Simulation summary

rock-salt lead(II) selenide; PBEsol; cell volume per atom: 28.4 Å^3/atom [lab value: volume 28.67 Å³/atom (298 K, diffraction)]
LaPdGe2Si (I4mm, No. 107), -2% equibiaxial strain in (100); HSE06; cell volume per atom: 18.9 Å^3/atom
Sr5N2S2 (C2/m); r²SCAN; cell volume per atom: 25.2 Å^3/atom
KInC2O6 (R-3, No. 148), +0.8% equibiaxial strain in (0001); PET-MAD-S 1.6 (machine-learned potential); cell volume per atom: 13.2 Å^3/atom
InGaAl2Sb4 (Cm); WC; cell volume per atom: 30.7 Å^3/atom
tetradymite-type Hf2PTe2; LDA; cell volume per atom: 23.0 Å^3/atom
V10CoNi (C2/m, No. 12); HSEsol; cell volume per atom: 12.1 Å^3/atom
In2B4P3Sb3 (P3m1, No. 156); rVV10; cell volume per atom: 20.1 Å^3/atom